Benchmark for YMn4Cu3O12 (Im-3)

### Volume
| source | value | notes |
|---|---|---|
| PBE+U | 10.2 Å³/atom | calculated |
| lab | 9.63 Å³/atom | diffraction |

### Net moment
| source | value | notes |
|---|---|---|
| PBE+U | 0.797 μB/atom | calculated |
| r2SCAN meta-GGA | 0.8 μB/atom | calculated |
| lab | 0.47 μB | saturation moment per atom, distorted perovskite, NaMn7O12 type, 4.2 K, magnetisation isotherms |

### Lattice constant a
| source | value | notes |
|---|---|---|
| PBE+U | 7.417 Å | calculated |
| lab | 7.253 Å | cubic perovskite-like, X-ray powder diffraction |
| lab | 7.254 Å | diffraction |
| lab | 7.252 Å | CaCu3Mn4O12 type |
| lab | 7.275 Å | diffraction |